NiPtO3 in R3c, temperature: 300 | DFT-r2SCAN | four-phonon (4ph) share of scattering among the phonons responsible for heat transport at 300 K from the Peierls–Boltzmann equation in r2SCAN: 2.4 % | phonon MFP at 50% of cumulative κL at 300 K from the Boltzmann transport equation with r2SCAN: 234.3 nm
scandium hafnium titanium nitride Sc5HfTi2N8 in P2/m | DFT-r2SCAN | theoretical density: 5.83 g cm⁻³ | decomposition energy (negative if stable): 21 meV per atom | cohesive energy (E_coh): 6.75 eV atom⁻¹ | DOS at EF: 0.21 per eV per atom
intermetallic Cu3Ga3Al in P-3m1 | DFT-r2SCAN | incompressibility: 103 GPa
ruthenium osmium silicide RuOs3Si4 in R3 | DFT-r2SCAN | E_form: -0.46 eV atom⁻¹
Cu7Ni4Ti2VO14 in C2/m | r2SCAN+U | E_form: -1.56 eV atom⁻¹
hafnium tin selenide HfSnSe3 in Pnma, temperature: 600, bands: hse06, carriers: electrons, doping: 19 | AMSET without the carriers' screening of phonons (r2SCAN's bands fitted to HSE06's, with spin-orbit coupling) | n-type carrier mobility at 600 K computed with AMSET: 9 cm² V⁻¹ s⁻¹ | electron drift mobility along the second-best axis at T = 600 K from AMSET: 0.0 cm² V⁻¹ s⁻¹ | relative contribution of polar optical phonons to electron scattering in the pure crystal at 600 K: 98 % | polar optical phonon scattering rate of electrons in the pure crystal at 600 K: 294.6 per ps | electron mobility at n = 10¹⁹ cm⁻³ and 600 K (AMSET): 9 cm² V⁻¹ s⁻¹ | electrical conductivity σ calculated with AMSET for 10¹⁹ cm⁻³ electron doping at 600 K: 15 S/cm
yttrium gold sulfide YAuS2 in R-3m, carriers: holes | full matrix elements in PBEsol, on HSE06's bands | hole mobility μh (full matrix elements): 64 cm² V⁻¹ s⁻¹
tantalum vanadium oxide Ta2V4O9 in P-3c1, temperature: 300 | DFT-r2SCAN (remark: without scattering by spins) | largest principal value of the r2SCAN BTE lattice thermal conductivity tensor at 300 K: 10.30 W/m·K | direction-averaged phonon thermal conductivity of the isotopically pure crystal at 300 K from the Boltzmann transport equation with r2SCAN: 10.15 W/m·K | κL along a at 300 K (BTE, r2SCAN): 10.30 W/m·K | lattice thermal conductivity along the b axis at 300 K (BTE, r2SCAN): 10.30 W/m·K | κL,c(300 K) from DFT (r2SCAN) + phonon BTE: 9.75 W/m·K
perovskite barium metastannate, temperature: 300, grain: 20, mass of: O, mass: 4.0 | Boltzmann equation in the hybrid HSE06, with O's mass set to 4 | κC/(κP + κC) at T = 300 K (phonon BTE, HSE06, mass substitution on one element): 3.18 % | proportion of heat-carrying phonon scattering due to 4-phonon interactions at 300 K (Peierls-Boltzmann equation, HSE06 hybrid functional, one element assigned a different mass): 9.6 % | phonon mean free path at 50% cumulative lattice thermal conductivity at 300 K (BTE, HSE06, one element's mass changed): 17.3 nm | a-axis phonon thermal conductivity κph at T = 300 K from HSE06 Boltzmann transport with one element's mass artificially changed: 12.82 W/m·K | κph,b (300 K, HSE06 BTE, modified mass for one atomic species): 12.82 W/m·K | κ_lat,c (300 K, BTE, HSE06, mass substitution on one element): 12.82 W/m·K
RaCdSiS4 in Ama2 | r2SCAN+rVV10 (remark: without LO-TO splitting) | ω_max(Γ): 539 cm^-1
Cs2RbGaOS2 in P21/c | DFT-r2SCAN | volume per atom: 31.4 Å^3/atom
ordered In0.8Ga0.2N in P21 | r2SCAN+rVV10 | net spin moment: 0.00 μ_B/atom
copper platinum fluoride CuPtF6 in P-1 | r2SCAN+U | incompressibility: 47 GPa
Sr2AlSiBO7 in P21 | DFT-r2SCAN (remark: without LO-TO splitting) | ω_max(Γ): 1080 cm^-1
lutetium hafnium beryllium germanide LuHf3Be4Ge4 in Fmm2, (100) slab | DFT-r2SCAN | E_surf: 1.98 J m-2
skutterudite RuSb3 | DFT-r2SCAN | volume per atom: 25.4 Å^3/atom
In2TeSe2 in I41md | Boltzmann equation in r2SCAN+rVV10 | ratio of coherence conductivity κc to total lattice thermal conductivity κL at 300 K (BTE with the r2SCAN functional): 5.55 % | ratio of the largest to the smallest principal lattice thermal conductivity at 300 K in r2SCAN with van der Waals interactions: 1 | smallest principal value of the lattice thermal conductivity tensor at 300 K from r²SCAN with van der Waals interactions: 1.20 W/m·K | mean relative phonon linewidth at 300 K (dispersion-corrected r2SCAN): 2.0 % | directionally averaged lattice thermal conductivity κL at 300 K from the r2SCAN phonon BTE: 1.22 W/m·K
barium tungsten oxide BaW6O12 in R-3 | DFT-r2SCAN | theoretical density: 9.92 g cm⁻³ | decomposition energy (negative if stable): 0 meV per atom | cohesive energy (E_coh): 6.65 eV atom⁻¹
intermetallic Cs2Au3 in Immm, (011) slab | r2SCAN+rVV10 | E_surf: 0.43 J m-2
divanadium pentoxide in I4/mmm | DFT-HSE06 | calculated direct band gap: 1.32 eV [measured: V2O5 (Pmmn): smallest direct gap 2.3 eV (powder, diffuse reflectance)]
intermetallic La4Al3 in P6/mmm, wavelength: 350, thickness: 10 | PBEsol, for the best-conducting or the mean polarisation | energy ħω_pl of the lowest plasma resonance (highest-conductivity or mean polarisation): 11.28 eV
CsSiI3 in R3m | r2SCAN+rVV10 | low-frequency dielectric constant: 13.6
InZr3N4 in Pm-3m | DFT-r2SCAN | net spin moment: 0.00 μ_B/atom
intermetallic LaNiBi in F-43m | DFT-r2SCAN | incompressibility: 77 GPa